First-principles data

Compound, Symmetry, Case, Theory, Result, experiment
ZrTiS4, P2/m, -, r2SCAN+rVV10, static dielectric constant κ 139, -
BaPb2Cl6, P-62m, -, r2SCAN+rVV10, highest Γ-point phonon frequency without LO–TO splitting 238 cm⁻¹, -
LiZnAl3As4, P63mc, -, HSE06+D3, computed lowest direct bandgap 2.24 eV; mass per unit volume 4.16 g/cc, -
ThB12, Fm-3m, -, "PBEsol, Reuss's bound at 300 K", PBEsol-calculated K_Reuss at 300 K 229.3 GPa, -
K2Sn2SbAs, Pmc21, -, HSE06 with spin-orbit coupling, "HSE06 conduction-band-edge Rashba constant 1.01 eV Å; uniaxial spin fraction at the CB edge (HSE06) 52 %; overall proportion of CBM spin polarization along one axis from HSE06 52 %; ΔE_valley (VBM, HSE06) 0.000 meV; HSE06 lowest direct band gap minus fundamental band gap, both including spin–orbit coupling 0.05 eV", -
K2CN2, C2/m, -, r2SCAN+rVV10, formation energy -0.6 eV atom⁻¹, -
ScCuSi, I4/mmm, -, r2SCAN meta-GGA, atomic volume 16 Å³ per atom, -
calcite-type CdCO3, -, -, "r2SCAN, of the electrons alone, at long wavelengths", index of refraction (n) 1.769; birefringence 0.221, "refractive index = 1.83 (at 589 nm, in the basal plane, tabulated mineral optical data)"
ScBe2C2, I4/mmm, -, r2SCAN meta-GGA, magnetic moment 0.0 Bohr magnetons per atom, -
NaCu4As2, R-3m, -, r2SCAN meta-GGA, mass per unit volume 6.26 g/cc; energy relative to competing phases 2 meV per atom; cohesive energy 3.39 eV atom⁻¹; D(EF) 0.28 per eV per atom, -
Rb2Cd2TeO6, C2/m, -, r2SCAN meta-GGA, magnetic moment 0.0 Bohr magnetons per atom, -
half-Heusler HfCoSb, -, -, r2SCAN meta-GGA, atomic volume 18 Å³ per atom, -
Ca2Po5Te, P4/mmm, -, r2SCAN meta-GGA, width of the transparency window above the lowest plasmon 0.13 eV; hyperbolic bandwidth 0.00 eV; CIELAB chroma C*ab 29; lightness index L* 93; color coordinate a* -3; CIELAB yellow-blue coordinate b* 29, -
KNa6BN2, I4/mmm, -, "the learned potential PET-MAD, at its own relaxed structure and not DFT's", "equilibrium volume predicted by a machine-learned interatomic potential 22.54 Å³ per atom; E_f (MLIP energies, MLIP-relaxed geometries) -0.283 eV atom⁻¹; formation energy with respect to competing phases, with relaxations and energies from the same ML interatomic potential 115 meV per atom", -
Pb2SnIF5, Cm, -, r2SCAN+rVV10, magnetic moment 0.0 Bohr magnetons per atom, -
Ba(ClO2)(IO3), Cm, nonmagnetic calculation, r2SCAN meta-GGA, mass per unit volume 4.05 g/cc; cohesive energy 3.34 eV atom⁻¹, -